Computed values

## cubic HfTiMoCo (F-43m), (110)-oriented surface, slab thickness = 6.6 Å
DFT (r2SCAN) results
E_surf: 2.47 J m-2

## monoclinic Sr2SnS3 (C2/c), (001)-oriented surface, slab thickness = 7.9 Å
hybrid DFT (HSE06) results
calculated Eg^dir: 2.730 eV

## Ru2B3 (P63/mmc), Sc substituting for Ru, 1 in 16
DFT (PBEsol) results
substitution energy: 1.30 eV

## hexagonal YGaO3 (P63cm), P substituting for Ga, 1 in 6
r²SCAN+rVV10 results
substitution energy: 2.55 eV

## Co3Pt2Ni4 (C2/m)
hybrid DFT (HSE06) results
remark: doubtful: the cells may be in different spin or electronic states, so their differences needn't come from the stated change
density of states within about 0.2 eV of the Fermi energy: 0.324 states/eV per atom
spin polarization near the Fermi level: -27.91 %
largest single-site spin moment (m_max): 2.320 Bohr magnetons

## tetragonal Ta3Mo5 (I4/mmm), (100)-oriented surface, slab thickness = 6.7 Å
hybrid DFT (HSE06) results
remark: doubtful: it includes the strain energy of another functional's geometry
E_surf: 3.27 J m-2

## orthorhombic barium metastannate (Pnma)
rigid-ion Morse (force field) results
remark: doubtful: it relaxed to a cell whose proportions differ from the given one's by over 8%
volume per atom: 18.1 A^3/atom
lab value: BaSnO3 (Pm-3m): volume = 13.87 Å³/atom (diffraction)

## orthorhombic Au7AgIn6Sn2 (Pmm2), bismuth on the tin site (next to 2 Ag and 5 Au), substituted fraction x = 1/4
DFT (PBEsol) results
remark: doubtful
substitution energy: 0.28 eV

## monoclinic Cu2CdSnS3Se (Cm)
HSE12s results
calculated E_gap (HOMO-LUMO): 1.337 eV

## tetragonal HfV2WN2 (P4mm), phosphorus on the nitrogen site (next to 4 Hf, 1 V and 1 W), 12.5% P-doped
DFT (r2SCAN) results
unit-cell parameter a: 3.147 Å
length of lattice vector c: 7.425 Å
avg. dopant–NN distance (6 neighbors): 2.348 Å
change in cell volume per atom: 4.753 %

## tetragonal Rh4Al (I4/m), (110)-oriented surface, slab thickness = 4.2 Å
DFT (r2SCAN) results
density of states within about 0.2 eV of the Fermi energy: 1.379 states/eV per atom

## orthorhombic SrAg2GaSn (Imm2), (010)-oriented surface, slab thickness = 4.5 Å
DFT (r2SCAN) results
mean NN distance: 2.759 Å
height difference between the highest and lowest nuclei in the film: 2.462 Å
shortest interatomic distance: 2.605 Å

## tetragonal Ba2IrPtGe (P4/nmm), gallium on the germanium site, 12.5% Ga-doped
hybrid DFT (HSE06) results
density of states within about 0.4 eV of the Fermi energy: 0.302 states/eV per atom

## CuC4N2H4Cl2, ultrathin sheet
DFT (PBEsol) results
largest single-site spin moment (m_max): 0.531 Bohr magnetons

## Cs2Al2P2S (C2/m), (010) surface, 4.0 Å film
DFT (r2SCAN) results
E_vac − E_CBM: 1.27 eV

## Ni2InGa2, (10-10)-oriented film, slab thickness of about 11 Å, indexed in the ordered cell, Ga atoms nearest the surface replaced with Al
DFT (r2SCAN) results
work function: 4.73 eV

## tetragonal InGa2Sn (P4/nmm)
DFT (PBEsol) results
unit-cell parameter a: 4.914 Å
length of lattice vector c: 7.394 Å
crystal density: 6.936 g/cc
mean NN distance: 3.009 Å
shortest interatomic distance: 2.939 Å

## Pb3Sn2Se2Te3 (C2/m)
PET-OMAD-S (machine-learned potential) results
remark: without LO-TO splitting
maximum zone-center phonon frequency (no LO-TO splitting): 120 1/cm

## cubic Ba2CaRuO6 (Fm-3m), (110)-oriented surface, slab thickness = 11.7 Å
DFT (PBEsol) results
remark: not the ground state
density of states within about 0.2 eV of the Fermi energy: 0.350 states/eV per atom
spin polarization near the Fermi level: 86.62 %
largest single-site spin moment (m_max): 1.310 Bohr magnetons

## trigonal nickel diselenide (P-3m1)
optB86b-vdW results
volume per atom: 17.9 A^3/atom
lab value: NiSe2 (Pa-3): volume = 17.65 Å³/atom (diffraction)

## hexagonal ErAgSi (P-62m), (10-10)-oriented surface, slab thickness = 6.0 Å
DFT (PBEsol) results
mean NN distance: 2.700 Å
height difference between the highest and lowest nuclei in the film: 4.955 Å
shortest interatomic distance: 2.593 Å

## hexagonal IrCo2 (P-6m2), (11-20)-oriented surface, slab thickness = 7.8 Å
DFT (PBEsol) results
remark: not the ground state
calculated energy gap: 0.00 eV

## Ag4Sn2Se5 (P-1)
DFT-LDA results
density of states within about 0.4 eV of the Fermi energy: 0.464 states/eV per atom

## tetragonal ScRhGaAl4 (P4/mmm)
MS-B86bl results
density of states within about 0.4 eV of the Fermi energy: 0.284 states/eV per atom

## rhombohedral Hf3Zr2CN4 (R3m)
DFT (PBEsol) results
density of states within about 0.4 eV of the Fermi energy: 0.282 states/eV per atom

## L12 FePt3, scandium on the iron site, substituted fraction x = 1/8
TM results
remark: not the ground state
density of states within about 0.4 eV of the Fermi energy: 0.925 states/eV per atom
spin polarization near the Fermi level: -29.79 %
net magnetic moment of the simulation cell (spin only): 31.28 Bohr magnetons
largest single-site spin moment (m_max): 3.343 Bohr magnetons

## In5GaP4As2 (P3m1), neutral As-on-In antisite (site 5 of 5), 36-atom cell
r²SCAN0 results
calculated maximum bandgap in the neighbourhood of the Fermi energy: 1.138 eV
calculated E_gap (HOMO-LUMO): 1.138 eV
net magnetic moment of the simulation cell (spin only): 0.000 Bohr magnetons
largest single-site spin moment (m_max): 0.000 Bohr magnetons

## shandite-type Rh3In2S2
DFT (PBEsol) results
elastic stiffness constant C33: 180.2 GPa
elastic stiffness constant C44: 44.94 GPa
polycrystalline Poisson's ratio ν (Hill average): 0.291
polycrystalline longitudinal sound velocity: 4.829 km s⁻¹
transverse acoustic velocity vT in polycrystalline form: 2.621 km s⁻¹
θD^el: 336.0 K

## orthorhombic Sr3SiCl2 (Immm)
DFT (r2SCAN) results
volume per atom: 31.3 A^3/atom

## trigonal Zr2Pd4ZnAl (P-3m1), (10-10)-oriented surface, slab thickness = 11.1 Å
vdW-DF3-opt2 results
density of states within about 0.2 eV of the Fermi energy: 0.584 states/eV per atom

## A15 Nb3Al (Pm-3n), Rh substituting for Nb, 1 in 24
DFT (PBEsol) results
density of states within about 0.4 eV of the Fermi energy: 1.117 states/eV per atom

## MgYAu4Zn2, (11-20)-oriented film, ≈9-Å-thick layer
DFT (PBEsol) results
calculated energy gap: 0.00 eV